DFT results

Co₂B in I4/mcm | revPBE | lattice constant a: 4.976 Å | lattice constant c: 4.298 Å; vs expt.: a = 5.016, c = 4.221 Å (C16 type)
α-CsCl | HSE06+D3 | lattice constant a: 4.069 Å; vs expt.: a = 4.11 Å (CsCl type, form stable below 445 C)
Pb2V2O5(SeO3)2 in P-1 | revPBE | lattice constant a: 7.156 Å | lattice constant b: 7.435 Å | lattice constant c: 10.442 Å | cell angle α: 98.50 degrees | cell angle β: 93.72 degrees | cell angle γ: 95.78 degrees
tarapacaite (K₂CrO₄) | revPBE (remark: it relaxed far from the starting structure) | lattice constant a: 8.112 Å | lattice constant b: 6.140 Å | lattice constant c: 11.328 Å; vs expt.: a = 7.663, b = 5.922, c = 10.388 Å (diffraction, on the paper's own axes)